First-principles data

formula & space group & system & functional & remark & result & measured \\
\hline
AlCrMoC & P6$_{3}$mc & - & GGA-PBEsol & - & average DOS within approximately ±0.2 eV of the Fermi level 0.669 states/eV per atom & - \\
ordered Sb$_{2}$S$_{1.5}$Se$_{1.5}$ & P2/m & - & r2SCAN+D3(BJ) & - & harmonic average of the effective mass of holes over crystal directions 0.443 m0 & - \\
ZrSiO$_{4}$ & F$\bar{4}$3m & - & HSE06@PBE & - & calculated VBM–CBM gap 6.45 eV & ZrSiO4 (body-centred tetragonal, I41/amd): band gap = 6.5 eV (approximate experimental value) \\
Ca3CrReSe7 & I4mm & - & PET-OMat-S (machine-learned potential) & without LO-TO splitting & highest Γ-point phonon frequency 273 cm⁻¹ & - \\
Nb$_{2}$YLaO$_{8}$ & C2 & +1.12% shear strain between [001] and [010] & optB88-vdW & doubtful & harmonic average of the effective mass of holes over crystal directions 1.786 m0 & - \\
ordered CdS$_{0.25}$Se$_{0.25}$Te$_{0.5}$ & P3m1 & - & B3LYP & - & calculated smallest direct gap 1.155 eV & - \\
ordered HgS$_{0.25}$Se$_{0.25}$Te$_{0.5}$ & Pm & - & PET-OMat-S+D3(BJ) (machine-learned potential) & without LO-TO splitting & highest Γ-point phonon frequency 242 cm⁻¹ & - \\
Sr2ZrTaO6 & P4/mmm & - & MACE-MPA-0 (machine-learned potential) & without LO-TO splitting & highest Γ-point phonon frequency 659 cm⁻¹ & - \\
ordered InTe$_{0.125}$S$_{0.125}$Se$_{0.75}$ & Cm & +1.6% biaxial strain in the (100) plane, other dimensions held & r²SCAN & - & CBM effective mass 0.11 m0 & - \\
BiCs$_{3}$ & Fm$\bar{3}$m & - & HSE06+D3(BJ) & - & calculated VBM–CBM gap 0.79 eV & band gap = 0.55 eV (β) \\
CrB & Cmcm & -2% uniaxial strain along [010] & r2SCAN+rVV10 & - & V/N 8.1 Å3/atom & unstrained CrB (Cmcm): volume = 8.55 Å³/atom (diffraction) \\
PdSi & P213 & on the lattice of NiSi & GGA-PBEsol & - & average DOS within approximately ±0.2 eV of the Fermi level 0.308 states/eV per atom & - \\